Computed values

Crystal, Symmetry, System, Method, Remark, Result, observed
MgScAg2, Fm-3m, -, DFT (r2SCAN), -, heat of formation -0.27 eV atom⁻¹, -
Mn2CuMoO6, "R3, #146", -, DFT (r2SCAN), -, electronic density of states near the Fermi level (within about 0.2 eV) 0.350 states/eV per atom; electron spin polarization in an energy window around EF 100 %; largest local magnetic moment (spin contribution) 4.085 Bohr magnetons, -
TiCrSi3C5, "P3m1, #156", -, SevenNet-0 (machine-learned potential), -, polycrystalline shear modulus in the Voigt-Reuss-Hill approximation 63.17 GPa; aggregate Young's modulus Y (VRH) 169.7 GPa; second-order elastic constant C11 280.0 GPa; second-order elastic constant C12 129.1 GPa; second-order elastic constant C13 124.5 GPa; second-order elastic constant C33 305.0 GPa, -
Li2Mg2SbBi, "P4mm, #99", -, DFT (PBEsol), doubtful, static dielectric constant ε0 39.0, -
In3AlO6, "P-6m2, #187", -, DFT (PBEsol), -, electron effective mass m* 0.21 m₀, -
Pb2TeBr2, "R-3m, #166", using the Pb2SeBr2 cell parameters, DFT-LDA, -, lowest zone-center optical phonon frequency (negative if imaginary) 52.24 1/cm, -
Al2PSb, R3m, -1.2% biaxial strain in the (0001) plane, DFT-LDA, -, mean atomic volume 23.6 Å3/atom, -
NaScS2O8, "P-3m1, #164", -, DFT-LDA, -, polycrystalline shear modulus in the Voigt-Reuss-Hill approximation 32.94 GPa; aggregate Young's modulus Y (VRH) 82.57 GPa; second-order elastic constant C11 141.2 GPa; second-order elastic constant C12 73.04 GPa; second-order elastic constant C13 23.08 GPa, -
Sr2Zn3Al, P-6m2, -, hybrid DFT (HSE06), -, mean atomic volume 26.6 Å3/atom, -
TaNiCoCu3, "R3m, #160", -, MACE-MPA-0 (machine-learned potential), -, polycrystalline shear modulus in the Voigt-Reuss-Hill approximation 79.05 GPa; aggregate Young's modulus Y (VRH) 208.9 GPa; maximum zone-centre vibrational frequency of the computational cell 379.6 1/cm; energy relative to the composition-weighted average of TaNiCu4 and TaNiCo4 in their F-43m forms 32.16 meV atom⁻¹; Poisson's ratio (Hill) 0.321; aggregate compressional wave velocity VP 5.239 km s⁻¹, -
BaInAu2Zn, "I-4m2, #119", -, DFT (r2SCAN), -, phonon-limited in-plane resistivity ρab at 300 K 23.01 μΩ·cm; ρph(300 K) along c 50.68 μΩ·cm; electron-phonon coupling parameter 0.599; mean free path le of conduction electrons at 300 K 5.606 nm, -
2H-SiC, P63mc, +0.75% biaxial strain in the (11-20) plane, DD-r²SCANH, -, computed minimum direct band gap 5.384 eV, "unstrained SiC (3C, F-43m): smallest direct gap 5.8 eV (X5v-X1c critical point transition, assigned with band calculation, reflectivity)"
In2AlP2As, "P3m1, #156", -, M06, -, computed bandgap 2.08 eV, -
Pd2Tl3, "P-3m1, #164", -, rMS-RPBEl, -, heat of formation -0.16 eV atom⁻¹, -
Sr4SbPBr2, "I-4m2, #119", 2 GPa, DFT (PBEsol), doubtful, static dielectric constant ε0 13.9, -
Zn2LaAs2, "P-3m1, #164", -, r²SCAN+SOC, -, mean atomic volume 22.0 Å3/atom, -
Sr2MnSeO6, I4/m, on the lattice of Sr2MnTeO6, r²SCAN+rVV10, -, net magnetization 0.30 μB/atom, -
GeScSbSe, P3m1, -, DFT-LDA, -, mean atomic volume 28.2 Å3/atom, -
Ti2Sn, P63/mmc, -, vdW-DF3-opt2, -, mean atomic volume 18.0 Å3/atom, volume 17.81 Å³/atom (diffraction)
CsRbHOCl, "P1, #1", under biaxial strain of +1.5% in the (001) plane, DFT-LDA, -, computed minimum direct band gap 2.924 eV, -
AgCuCdSiS4, "I-4, #82", -, DFT (r2SCAN), doubtful, mean high-frequency relative permittivity 6.457; directionally averaged long-wavelength refractive index 2.541, -
LiZrRhPb, F-43m, -, PET-OMAD-S+D3(BJ) (machine-learned potential), without LO-TO splitting, highest Γ-point phonon frequency 381 1/cm, -
NaLiMgTe2, "I-4m2, #119", -, GW (G0W0@HSE06), -, computed minimum direct band gap 3.438 eV, -
SrAgO2, P4/mmm, -, DFT-LDA, without LO-TO splitting, highest Γ-point phonon frequency 595 1/cm, -
La3GeTe2, "P-3m1, #164", -, DFT (r2SCAN), -, "electronic density of states near the Fermi level (within about 0.2 eV) 0.400 states/eV per atom; direction-averaged Drude plasma frequency 3.309 eV; ħω_p,ab 3.291 eV; bare c-axis plasma frequency ωp,c 3.344 eV; product of resistivity and electron mean free path, averaged over directions 27.14 10⁻¹⁶ Ω m²; ab-plane ρ × λ 27.58 10⁻¹⁶ Ω m²", -
ScGeIO6, "P312, #149", -, DFT (PBEsol), -, electron effective mass m* 0.72 m₀, -
ScAlN2, "R-3m, #166", 7.5 GPa, PBE0, -, computed minimum direct band gap 4.632 eV, -
ScRuCo2C, "P4/mmm, #123", under biaxial strain of -1% in the (001) plane, TASK, -, net magnetization 0.23 μB/atom, -
Mg3ZnSn2O8, R-3m, -, DFT (r2SCAN), -, mean atomic volume 11.3 Å3/atom, -
CsKPH, P3m1, -, DFT-LDA, doubtful: it relaxed to a cell whose proportions differ from the given one's by over 8%, mean atomic volume 27.4 Å3/atom, -
RbInO2, "R-3m, #166", -, DFT (PBEsol), -, second-order elastic constant C33 169.7 GPa; second-order elastic constant C44 38.75 GPa; Poisson's ratio (Hill) 0.282; aggregate compressional wave velocity VP 5.030 km s⁻¹; vt (polycrystal) 2.771 km s⁻¹; elastic-constant Debye temperature TD 369.9 K, -
tetragonal strontium titanium oxide, "I4/mcm, #140", -, DD-RSH-CAM, -, computed minimum direct band gap 4.436 eV, "band gap 3.26 eV (perovskite, single crystal, 3 K, optical absorption)"